| Crystal | Space group | System | Theory | Remark | Result | lab value |
|---|---|---|---|---|---|---|
| Sr3PBr3 | Pm-3m | - | DFT (r2SCAN) | without LO-TO splitting | highest zone-center phonon frequency 195 cm⁻¹ | - |
| Bi<sub>4</sub>TeSe<sub>5</sub> | Cm, monoclinic | - | BEEF-vdW | - | computed smallest direct gap 0.619 eV | - |
| IrPbRbH<sub>6</sub> | F-43m, cubic | - | DFT (LDA) | - | lowest optical phonon at the zone centre (negative if imaginary) 46.71 cm⁻¹ | - |
| BaPb3SbSe2Br | Immm | - | DFT (LDA) | doubtful: it includes the strain energy of another functional's geometry | energy of mixing from Ba4SbSe2Br and Pb4SbSe2Br in the I4/mmm structure 21.82 meV/atom | - |
| SrPbO<sub>3</sub> (strontium plumbate) | C2/m, monoclinic | - | SevenNet-l3i5+D3(BJ) (machine-learned potential) | - | bulk modulus 90 GPa | - |
| ZrRaO<sub>3</sub> | Pm-3m, cubic | - | DFT-PBEsol | - | volume 15.0 Å³ per atom | - |
| YAlCl6 | C2 | - | MACE-MPA-0+D3(BJ) (machine-learned potential) | - | bulk modulus 14 GPa | - |
| RhMn<sub>2</sub>B<sub>2</sub> | Cmmm, orthorhombic | shear strain of +3% between the [010] and [001] directions | r2SCAN-L | - | density of states within about 0.2 eV of the Fermi level 0.468 states/eV per atom; spin polarisation near the Fermi level -6.12 %; largest spin moment on one atom 2.868 μB | - |
| NaGaTe2 | P-3m1 | cell parameters taken from NaInTe2 | hybrid DFT (HSE06) | - | computed smallest direct gap 0.857 eV | - |
| Pt<sub>2</sub>Ta | Immm, orthorhombic | at 3 GPa | MACE-MPA-0 (machine-learned potential) | without LO-TO splitting | highest zone-center phonon frequency 166 cm⁻¹ | - |
| RhCaSi<sub>3</sub> | I4mm, tetragonal | in the unit cell of CaRhGe<sub>3</sub> | DFT (r2SCAN) | - | density of states within about 0.2 eV of the Fermi level 0.380 states/eV per atom; Drude plasma energy (mean over directions) 4.301 eV; Drude plasma energy (in the basal plane) 4.093 eV; Drude plasma energy (along c) 4.688 eV; resistivity times mean free path, ρλ (mean over directions) 16.88 10⁻¹⁶ Ω m²; resistivity times mean free path, ρλ (in the basal plane) 18.76 10⁻¹⁶ Ω m² | - |
| B19 PtV | - | +1.5% strain applied along the [001] axis | DFT (r2SCAN) | - | volume 14.1 Å³ per atom | unstrained PtV (P4/mmm): volume = 14.08 Å³/atom (diffraction) |
| H (hydrogen) | Pa-3, cubic | at 3 GPa | rVV10 | doubtful: two programs disagree under rVV10 | volume 6.5 Å³ per atom | - |
| In<sub>2</sub>Ba | P6<sub>3</sub>/mmc, hexagonal | - | r2SCAN+SOC | - | volume 33.1 Å³ per atom | - |
| AlAgPtRu | F-43m, cubic | - | DFT (r2SCAN) | - | lowest optical phonon at the zone centre (negative if imaginary) 139.3 cm⁻¹ | - |
| YC<sub>2</sub> (yttrium dicarbide) | P6/mmm, hexagonal | in the unit cell of YB<sub>2</sub> | DFT (LDA) | - | density of states within about 0.2 eV of the Fermi level 0.462 states/eV per atom; mean Fermi velocity 6.473 10⁵ m/s | - |
| Cd3Mg4S6Se | R3m | - | PET-MAD-S 1.6 (machine-learned potential) | - | lowest optical phonon at the zone centre (negative if imaginary) 26.19 cm⁻¹ | - |
| Ta3NbRh4 | I4/mmm | - | hybrid DFT (HSE06) | - | computed band gap 0.00 eV | - |
| IrW | P4/mmm, tetragonal | - | SG4 | - | computed band gap 0.00 eV | - |
| Zn6S3SeTe2 | P3m1 | - | DFT-PBEsol | - | shear modulus (Hill average) 28.63 GPa; Young's modulus (Hill average) 74.65 GPa; elastic constant C11 103.7 GPa; elastic constant C12 45.92 GPa; elastic constant C13 37.47 GPa | - |
| rhombohedral ZnIn2S4 | R3m | +1% biaxial strain in the (0001) plane | PET-OMAD-S+D3(BJ) (machine-learned potential) | without LO-TO splitting | highest zone-center phonon frequency 365 cm⁻¹ | - |
| Cd<sub>2</sub>CaCs<sub>2</sub>S<sub>4</sub> | C2/m, monoclinic | -1.2% strain applied along the [100] axis | DFT-PBEsol | - | volume 27.8 Å³ per atom | - |
| LiN3 | C2/m | - | DFT (LDA) | - | volume 9.9 Å³ per atom | - |
| Zr4CN3 | Pm-3m | - | DFT-PBEsol | - | lowest optical phonon at the zone centre (negative if imaginary) 208.8 cm⁻¹ | - |
| Si<sub>3</sub>Sn | C2/m, monoclinic | - | GFN1-xTB (tight binding) | without LO-TO splitting | highest zone-center phonon frequency 484 cm⁻¹ | - |
| ReTi<sub>2</sub>V<sub>9</sub> | Cmmm, orthorhombic | (010) in-plane biaxial strain of +1% | DFT (r2SCAN) | - | longest distance from V to its first shell of neighbours 3.222 Å; strain normal to the (010) plane -1.275 % | - |
| MgAgCl3 | R-3 | - | r2SCAN+D3(BJ) | - | formation energy -1.58 eV per atom | - |
| Sr<sub>2</sub>NaKBr<sub>6</sub> | R3, rhombohedral | - | PBEsol+D3(BJ) | doubtful: it includes the strain energy of another functional's geometry | formation energy -2.17 eV per atom | - |
| InK<sub>4</sub>I<sub>4</sub>Br | Cm, monoclinic | - | DFT-PBEsol | - | hole mass (harmonic mean over directions) 0.618 m_e; shear modulus (Hill average) 6.29 GPa; Young's modulus (Hill average) 16.37 GPa; highest zone-centre vibration of the computed cell 118.3 cm⁻¹; energy of mixing from K4InBr5 and K4InI5 in the I4/m structure 4.404 meV/atom; Poisson's ratio (Hill average) 0.301 | - |
| MgAgZn2 | I4/mmm | - | PET-MAD-S 1.6 (machine-learned potential) | - | volume 16.0 Å³ per atom | - |
| Pd<sub>2</sub>Ta<sub>3</sub> | I4/mmm, tetragonal | (001) in-plane biaxial strain of +1% | DFT (r2SCAN) | without LO-TO splitting | highest zone-center phonon frequency 183 cm⁻¹ | - |
| PtSnS<sub>2</sub>Te<sub>2</sub> | P2/m, monoclinic | -2.4% strain applied along the [100] axis | HSE06+D3(BJ) | - | lowest optical phonon at the zone centre (negative if imaginary) 83.55 cm⁻¹ | - |